Calculated properties

Formula & Space group & System & measured & Functional & Remark & Result \\
\hline
2H-WTe2 & - & - & WTe2 (1T' monolayer, Pmn21): band gap 0.06 eV (monolayer, film, doped, ARPES) & HLE17 & - & calculated VBM–CBM gap 0.96 eV \\
trigonal CsGeO6Br & P312 & lattice fixed to that of CsGeO6I & - & MACE-MPA-0 (machine-learned potential) & - & bulk modulus B0 32 GPa \\
monoclinic Cu3AsTe4 & Pm & - & - & r2SCAN-L & - & calculated VBM–CBM gap 0.00 eV \\
monoclinic Lu2TaNbO8 & P2 & lattice fixed to that of Gd2TaNbO8 & - & r2SCAN & - & median photon energy of the optical transitions 8.690 eV \\
hexagonal ZnZrPd2 & P6_3/mmc & - & - & PBEsol & - & electronic density of states near the Fermi level (within about 0.2 eV) 0.536 states/eV per atom; modulus of rigidity (Hill average) 47.88 GPa; VRH Young's modulus 130.5 GPa; elastic stiffness coefficient c11 229.6 GPa; elastic stiffness coefficient c12 135.2 GPa; elastic stiffness coefficient c13 110.2 GPa \\
trigonal SiBi4Se7 & P-3m1 & -4.5% biaxial strain parallel to (0001), zero out-of-plane strain & - & r2SCAN+rVV10 & - & E(ε) − E(0) 43.68 meV per atom; average of the two in-plane principal stresses (tension taken as positive) -6.208 GPa \\
monoclinic NaGaHfTe4 & Cm & - & - & AM05 & - & electronic density of states near the Fermi level (within about 0.2 eV) 0.152 states/eV per atom \\
CrMoB2 & Amm2 & - & - & r2SCAN & - & a-axis length 2.999 angstrom; b 3.043 angstrom; cell length c 8.187 angstrom; density ρ 7.537 g/cm3; average nearest-neighbor distance ⟨dNN⟩ 2.023 angstrom \\
orthorhombic MoCoGe & Pnma & - & - & AM05 & - & calculated VBM–CBM gap 0.00 eV \\
tetragonal CrO & P4_2/mmc & - & - & r2SCAN & - & electron band mass 0.94 m0 \\
β-oxygen (O) & - & ε_biax = -1% in the (0001) plane & - & HSE06+D3 & - & largest single-site spin moment (m_max) 0.831 μB; E(ε) − E(0) 0.572 meV per atom; average of the two in-plane principal stresses (tension taken as positive) -0.110 GPa \\
tetragonal Tl2HfBr5I & I4mm & - & - & LDA & doubtful: it includes the strain energy of another functional's geometry & E_f -1.35 eV per atom \\
tetragonal BaCuPO4 & I-4 & - & - & PBEsol & - & lowest optical phonon frequency at Γ (imaginary shown as negative) -79.02 cm⁻¹ \\
orthorhombic TaNb2VN4 & Pmm2 & +3% biaxial strain parallel to (001), zero out-of-plane strain & - & PET-OMAD-S+D3(BJ) (machine-learned potential) & - & lowest optical phonon frequency at Γ (imaginary shown as negative) 160.4 cm⁻¹ \\
trigonal CaIrRhO6 & P-31m & - & - & HSE06 & - & calculated VBM–CBM gap 0.00 eV \\
Al3B2As4Sb & Cm & - & - & PET-MAD-S 1.6 (machine-learned potential) & without LO-TO splitting & highest-frequency Γ mode without LO–TO splitting 586 cm⁻¹ \\